First-principles data

Calculations on strontium tantalum oxynitride in P4/mbm, no. 127 with r2SCAN yield a ΔEf of -2.62 eV per atom.

Calculations on Np2MgIr3 in P63/mmc with r2SCAN yield a density of 16.25 g/cm3, a decomposition energy (negative if stable) of -7 meV per atom, a cohesive energy of the solid of 5.95 eV per atom and a D(EF) of 0.83 per eV per atom.

Calculations on Gd2NiCu3 in Pmc21, no. 26 with PBE yield a largest local moment of 7.00 μ_B, a saturation magnetic polarisation Js of 1.56 T, an absolute DOS spin polarization at EF of 6 % and an energy change from FM to the most stable non-FM ordering of 7 meV per magnetic atom.

Calculations on Co3MnF12 in P-1, no. 2 with HSE06 yield a largest local moment of 3.24 μ_B and a saturation magnetic polarisation Js of 0.00 T.

With r2SCAN, we obtain for BaGdCuO2(BO3) in P4bm, no. 100 a ΔEf of -2.72 eV per atom.

Calculations on SnGeS2 in Pmc21, no. 26 with HSE06 yield a computed lowest direct bandgap of 1.74 eV.

With r2SCAN, we obtain for chalcopyrite Ga2AsP a density of 4.75 g/cm3, a decomposition energy (negative if stable) of 3 meV per atom and a cohesive energy of the solid of 3.47 eV per atom.

Calculations on Cs2AgNbSe4 in Fddd, no. 70 with r2SCAN+rVV10 yield a ΔEf of -1.11 eV per atom.

With PBE, we obtain for a (110)-oriented gamma-CuBe surface a work function Φ of 5.04 eV.

Measurements on ICl (P21/c) find a volume of 35.72 Å³/atom (diffraction). With HSEsol, we obtain for iodine(I) chloride in P21/c, no. 14 a mean atomic volume of 36.7 A^3/atom.

With r2SCAN+rVV10, we obtain for indium(I) tetraiodoindate(III) in P-3m1, no. 164 a ΔEf of -0.48 eV per atom.

With r2SCAN, we obtain for KInSn2 in I-42d, no. 122 a density of 5.01 g/cm3, a decomposition energy (negative if stable) of 20 meV per atom and a cohesive energy of the solid of 2.68 eV per atom.